First-principles data

Crystal & Space group & System & Functional & Remark & Top optical phonon [cm⁻¹] & measured \\
\hline
YCoGeSi & Cmcm, orthorhombic & - & PET-OMat-S (machine-learned potential) & without LO-TO splitting & 345 & - \\
CO2 (carbon dioxide) & P4_2/mnm, tetragonal & at 4 GPa & r2SCAN+D3(BJ) & without LO-TO splitting & 2380 & CO2 (alpha-CO2 (cubic), Pa-3): highest zone-centre phonon 2344 cm⁻¹ (film, 65 K, infrared transmission spectroscopy) \\
AgZn5 & Cmmm & - & PET-OMat-S (machine-learned potential) & without LO-TO splitting & 166 & - \\
Pt2Ti3Si4 & P3m1 & - & PET-OMat-S (machine-learned potential) & without LO-TO splitting & 421 & - \\